DFT results

With PBE, we obtain for zinc metasilicate (ZnSiO3) [C2/m] an avg. NN distance at the Si site (6 neighbors) of 1.838 Å.

Calculations on Mo2WTaSe8 [P3m1] with PBE+D3(BJ) yield an a-axis lattice constant of 3.317 Å, a c lattice constant of 25.39 Å, a mass per unit volume of 8.158 g/cm^3, a mean nearest-neighbour (NN) spacing of 2.547 Å, a minimum first-shell coordination distance d_min of Mo of 2.535 Å and a longest Mo bond length in the first coordination shell of 2.535 Å.

With PET-OMat-S (machine-learned potential), we obtain for zinc monoarsenide (ZnAs) [Pbca] a volume of 20.1 Å³ per atom. Measurements on it find a volume of 19.49 Å³/atom (300 K, diffraction).

Calculations on PbCuZr [P6_3/mmc] (-1.2% equibiaxial strain in (0001)) with PBE yield an out-of-plane strain ε⊥ for the (0001) orientation of 1.119 %.

Calculations on wurtzite ZnO [P63mc] (-3% biaxial strain in the (11-20) plane) with PBE yield a strain energy Es of 12.17 meV per atom and a direction-averaged in-plane stress σip (positive for tension) of -4.908 GPa.

With PET-MAD-S 1.6 (machine-learned potential), we obtain for Li2TaNbO6 [R3] a volume of 10.5 Å³ per atom.

Calculations on MnP-type nickel monosilicide with PET-MAD-S 1.6 (machine-learned potential) yield a volume of 11.9 Å³ per atom. Experimentally, it has a volume of 12.09 Å³/atom (diffraction).

With PBE, we obtain for YSbTe4 [P-6m2] a density of states within about 0.2 eV of the Fermi energy of 0.534 states/eV per atom.

With r2SCAN+D3(BJ), we obtain for GeBr4 [P21/c] (+3% biaxial strain in the (001) plane) a computed band gap of 3.38 eV.

With PBEsol, we obtain for Ga2AuAgO4 [P-6m2] (remark: without LO-TO splitting) an ω_max(Γ) of 686 cm^-1.

With PET-OMat-S (machine-learned potential), we obtain for TiSnSr2O6 [P4/mmm] (under 12 GPa pressure) a volume of 12.2 Å³ per atom.

Calculations on InScO3 [R32] with r2SCAN yield a direction-averaged hole mass mh (harmonic mean) of 1.435 m₀.

With PBEsol, we obtain for ordered Ge0.5Si0.5O2 [C2/m] a minimum first-shell coordination distance d_min of O of 1.763 Å and a longest O bond length in the first coordination shell of 1.929 Å.

With PET-OMAD-S+D3(BJ) (machine-learned potential), we obtain for ordered In0.5Ga0.5Se [R3m] (under uniaxial strain of +3% in the [1-100] direction) (remark: without LO-TO splitting) an ω_max(Γ) of 264 cm^-1.

With PBE, we obtain for CdSnSSe [Pmm2] a mass per unit volume of 4.422 g/cm^3, a mean nearest-neighbour (NN) spacing of 2.679 Å, an a-axis lattice constant of 4.344 Å, a cell length b of 4.598 Å, a c lattice constant of 6.434 Å and an avg. NN distance at the Sn site (4 neighbors) of 2.864 Å.

Calculations on cubic lanthanum aluminate [Pm-3m] (under uniaxial strain of -1.5% in the [111] direction) with GW (G₀W₀@PBE) yield a computed band gap of 4.59 eV. In experiments on unstrained LaAlO3 (amorphous), the band gap is 5.6 eV.

Calculations on Cu3Au-type Pt3Ti (-1.2% equibiaxial strain in (001)) with MEAM (force field) yield a volume of 15.2 Å³ per atom. When unstrained Pt3Ti (Pm-3m) is measured, the volume is 14.80 Å³/atom (diffraction).

With PBE, we obtain for ordered Hf0.5Zr0.5O2 [Pc] (under uniaxial strain of +0.5% in the [001] direction) (remark: doubtful: differences from other cells or methods may come from unequal k-meshes, smearings or other settings) an electron band mass of 1.86 m₀.

With r2SCAN, we obtain for Ti2HfBa3O9 [Pmm2] (under uniaxial strain of +1.6% in the [010] direction) a strain energy Es of 2.494 meV per atom and a σ_uniaxial (tensile > 0) of 3.874 GPa.

Calculations on In10Rh2ZrCa [Pmmm] with PET-MAD-S 1.6 (machine-learned potential) yield a lowest zone-center optical phonon frequency (negative if imaginary) of 56.69 cm^-1.

With MACE-MPA-0 (machine-learned potential), we obtain for Nb2TaN3 [Amm2] a volume of 10.9 Å³ per atom.

Calculations on ordered GaAs0.5Sb0.5 [Pmm2] (constrained to the Al2AsSb lattice) with LDA (remark: doubtful) yield an avg. Fermi velocity vF of 9.693 10⁵ m/s.

Calculations on ordered Ta0.5Nb0.5P [Pc] (-3% equibiaxial strain in (001)) with PBEsol yield a strain energy Es of 38.00 meV per atom and a direction-averaged in-plane stress σip (positive for tension) of -13.16 GPa.

With PBEsol, we obtain for CoRh [R-3m] (under uniaxial strain of +1% in the [1-100] direction) an avg. transverse strain εT of -0.255 %.